DFT results

crystal & symmetry & system & lab value & method & calculated energy band gap [eV] \\
\hline
perovskite sodium iron trifluoride & - & (100) facet, 11.3 Å slab & - & HISS & 4.6 \\
Ca$_5$Au$_4$Ge & P4/mmm & (110) facet, 7.5 Å slab & - & optB88-vdW & 0.0 \\
barium zinc oxysulfide (BaZnOS) & P3m1 & - & BaZnOS (Cmcm): band gap 3.9 eV (powder, diffuse reflectance) & HSE12 & 3.9 \\
ZnRe2O8 & P-3m1 & sheet, 2 layers & - & rev-vdW-DF2 & 3.9 \\